DFT results

Q: What does GGA-PBEsol give for SrRuTeO6 in P312 (at 20 GPa)?
A: The min. optical phonon freq. at Γ (imag. as negative) is 65.33 cm-1.

Task: estimate the PET-OMAD-S (machine-learned potential) result for ordered Hf0.75Ti0.25Se2 in C2/m (remark: without LO-TO splitting).
Answer: maximum zone-center phonon frequency (no LO-TO splitting) 256 cm-1

Q: What does LDA give for AlGaTe2 in P4/mmm?
A: The average volume per atom is 24.0 Å3/atom.

Q: What does GGA-PBEsol give for Y2O3 in C2/m?
A: The average volume per atom is 13.3 Å3/atom.
As measured, Y2O3 (Ia-3) has a volume of 14.87 Å³/atom (diffraction).

Task: estimate the HSE12s+SOC result for Ba2CoAgC in P4/mmm (remark: doubtful: the cells may be in different spin or electronic states, so their differences needn't come from the stated change).
Answer: D(E) averaged from about 0.2 eV below to about 0.2 eV above E_F 0.399 states/eV per atom

Q: What does GGA-PBEsol give for t-ZrO2 (-1% biaxial strain in the (100) plane)?
A: The min. optical phonon freq. at Γ (imag. as negative) is 112.7 cm-1, the mean phonon thermal conductivity κ_ph at a temperature of 300 K is 6.474 W/mK, the in-plane (⊥ c) lattice thermal conductivity at 300 K is 7.238 W/mK, the c-axis phonon thermal conductivity κ_ph at T = 300 K is 4.944 W/mK and the mean phonon thermal conductivity κ_ph at 300 K, excluding phonon-isotope scattering is 6.501 W/mK.
Measurements on unstrained ZrO2 (tetragonal (Y-TZP), P42/nmc) find a thermal conductivity of 3 W/(m K) (ceramic, yttria-stabilised). Measurements on unstrained ZrO2 (tetragonal, P42/nmc) find a thermal conductivity of 3 W/(m K) (ceramic, yttria-stabilised (Y-TZP)).

Task: estimate the GGA-PBEsol result for SrCaMgAs2 in Cmc21 (remark: doubtful).
Answer: static dielectric constant ε_0 17.4

Q: What does GGA-PBEsol give for ordered In0.8Al0.2Sb in I-4m2?
A: The min. optical phonon freq. at Γ (imag. as negative) is 34.13 cm-1.

Q: What does r²SCAN give for C54 RuAl2 (+1.5% uniaxial strain along [010]) (remark: without LO-TO splitting)?
A: The maximum zone-center phonon frequency (no LO-TO splitting) is 478 cm-1.

Q: What does GGA-PBEsol give for Na2CuNbS4 in I-42m?
A: The average volume per atom is 23.5 Å3/atom.

Task: estimate the GGA-PBEsol result for Y3Ag2Al in P-3m1.
Answer: D(E) averaged from about 0.2 eV below to about 0.2 eV above E_F 0.768 states/eV per atom, shear modulus (VRH average) 27.75 GPa, Young's modulus (Voigt–Reuss–Hill average) 73.87 GPa, elastic stiffness c11 112.0 GPa, elastic stiffness c12 61.12 GPa and elastic stiffness c13 45.20 GPa

Task: estimate the GGA-PBEsol result for Y2O2Te in I4/mmm (+1.6% uniaxial strain along [100], other dimensions held).
Answer: strain energy 2.727 meV/atom and uniaxial normal stress (compression negative) 3.020 GPa

Q: What does r²SCAN give for GeSn4C in Cm (at 3 GPa)?
A: The min. optical phonon freq. at Γ (imag. as negative) is 30.84 cm-1.

Q: What does r²SCAN give for KNa2ZnH5 in Immm?
A: The average volume per atom is 12.9 Å3/atom.

Task: estimate the GW (G0W0 from HSE06) result for GeH3Cl in Cmc2_1 (at 3 GPa).
Answer: calculated direct gap E_g,dir 7.716 eV

Q: What does GGA-PBEsol give for CuAlTe2 in R3m?
A: The average volume per atom is 26.9 Å3/atom.

Task: estimate the GGA-PBEsol result for CaZrIr2Al in I-4m2.
Answer: E_f -0.68 eV per atom

Task: estimate the PBE0 result for pyrite-type SiO2 in Pa-3 (remark: without LO-TO splitting).
Answer: maximum zone-center phonon frequency (no LO-TO splitting) 844 cm-1
Experimentally, SiO2 (rutile (stishovite), P42/mnm) has a highest zone-centre phonon of 967 cm⁻¹ (Raman scattering).

Task: estimate the HSE result for Ag2Al2S3Te in C2.
Answer: E_f -0.77 eV per atom

Task: estimate the GGA-PBEsol result for TiNi2Si in Fm-3m.
Answer: bulk modulus 210 GPa

Task: estimate the LDA result for VWCr2 in Fm-3m.
Answer: average volume per atom 12.4 Å3/atom

Task: estimate the LDA result for Ti2V2CN in Imm2.
Answer: E_f -0.99 eV per atom

Task: estimate the r²SCAN result for Rb2Ag2TiSe4 in C222.
Answer: E_f -1.09 eV per atom

Task: estimate the HSE result for GaB2As3 in Imm2.
Answer: calculated bandgap 1.15 eV